DFT results

We ran r2SCAN+rVV10 on monoclinic Ra5MoN5 (C2/m, monoclinic) and found that its rigidity modulus is 15 GPa and its Young's modulus is 39 GPa. We ran HSE06 on rhombohedral NiSc7Br12 (R-3, rhombohedral) (temperature: 300) (remark: without scattering by spins, k-mesh untested) and found that its κ_L along the highest-κ_L direction (BTE, HSE06, 300 K) is 1.00 W m⁻¹ K⁻¹, its average isotopically pure lattice thermal conductivity at 300 K (BTE, HSE06) is 0.86 W m⁻¹ K⁻¹, its a-axis lattice thermal conductivity at 300 K (BTE, HSE06) is 0.78 W m⁻¹ K⁻¹, its κ_L along b at 300 K (BTE, HSE06) is 0.78 W m⁻¹ K⁻¹ and its lattice thermal conductivity along the c axis at 300 K (BTE, HSE06) is 1.00 W m⁻¹ K⁻¹. When orthorhombic CsCuZrS3 (Cmcm, orthorhombic) is calculated with HSE06, the calculated min. direct gap is 1.52 eV and the calculated E_g^SOC is 1.52 eV. Experiment gives it a band gap of 1.42 eV (diffuse reflectance). We ran r2SCAN on tetragonal SrPd2Au4(312) (I4/mmm, tetragonal) and found that its specific surface energy is 1.04 J/m2. When ZnGa4As4S (R3m) is calculated with at 0 K, r2SCAN+rVV10, the largest linear electro-optic coefficient at constant strain is 2.62 pm/V, the max. n³r^S is 83.8 pm/V and the n³r^S/ε in the optimum orientation (ε ∥ applied field) is 6.71 pm/V. When BeAl2SiN4 (Pc) is calculated with r2SCAN, the rigidity modulus is 152 GPa and the Young's modulus is 370 GPa. We ran r2SCAN+rVV10 on hexagonal InGaSe3 (P6_1, hexagonal) and found that its total magnetic moment per atom is 0.00 μB/atom. When orthorhombic SrRh2Al10 (Cmcm, orthorhombic) is calculated with r2SCAN, from the Fermi surface, the average plasma frequency is 2.77 eV. We ran HSEsol on orthorhombic ZrSnO4 (Cmmm, orthorhombic) and found that its volume is 12.2 A^3/atom. We ran HSE06 with independent particles, at long wavelengths on orthorhombic PbGa2O4 (Ama2, orthorhombic) and found that its static-limit birefringence Δn(0) at the HSE06 independent-particle level is 0.020 and its zero-frequency refractive index n(0) from HSE06 bands in the IPA is 1.89. We ran r2SCAN on xenotime-type scandium arsenate and found that its total magnetic moment per atom is 0.00 μB/atom. We ran perturbation theory (r2SCAN) on SrIn2N2 (R-3m) and found that its high-frequency dielectric constant ε_∞ used in the AMSET calculation is 8.5. When the (10-11) surface of Mg3Fe8Cd (R3m) is calculated with r2SCAN, the specific surface energy is 1.57 J/m2. When orthorhombic Sc11Rh4In9(110) (Cmmm, orthorhombic) is calculated with r2SCAN+rVV10, the work function φ is 3.65 eV. When NdFe4Co (P-6m2) is calculated with r2SCAN (remark: 4f moments left out), the largest local moment is 2.83 μB, the saturation magnetisation μ_0M_s is 1.46 T, the abs(P(E_F)) is 53 % and the energy advantage of parallel spin alignment over the best alternative arrangement is 103 meV per magnetic atom. When rhombohedral BiInSe3 (R3m, rhombohedral) is calculated with G0W0 with spin-orbit coupling, the calculated bandgap energy is 0.74 eV. Experiment gives BiInSe3 (alloy, R-3m) a band gap of 0.85 eV (film, optical). We ran r2SCAN on tetragonal silver tetrabromoaluminate (P-42c, tetragonal) and found that its rigidity modulus is 3 GPa and its Young's modulus is 8 GPa. When the (103) surface of Ti4Cd3 (I4/mmm) is calculated with r2SCAN, the work function φ is 3.98 eV. We ran r2SCAN on Nb2Ru3Zn (Cmmm) and found that its rigidity modulus is 101 GPa and its Young's modulus is 266 GPa. When tetragonal CdBeSe2 (I-42d, tetragonal) is calculated with HSE06, the calculated min. direct gap is 2.81 eV. When cubic Tl4MgI6 (Im-3m, cubic) is calculated with r2SCAN+rVV10, the B_0 is 15 GPa. When spinel cadmium manganite is calculated with r2SCAN+U, the volume is 12.0 A^3/atom. We ran r2SCAN on tetragonal CuZn2AlSe4 (I-42m, tetragonal) and found that its mass density is 5.04 g/cm³, its energy relative to competing phases is -1 meV per atom and its crystal binding energy relative to isolated atoms is 3.37 eV/atom. We ran r2SCAN+rVV10 on monoclinic ordered ZnSiSb0.5As1.5 (C2, monoclinic) and found that its rigidity modulus is 44 GPa and its Young's modulus is 111 GPa.